Benchmark for C20H10Cl2N2O2 (P-1)

Volume. Calculations give 9.86 Å³/atom with r2SCAN+rVV10. Measurements give 10.48 Å³/atom (300 K, diffraction), 10.15 Å³/atom (93 K, diffraction) and 10.18 Å³/atom (93 K, diffraction).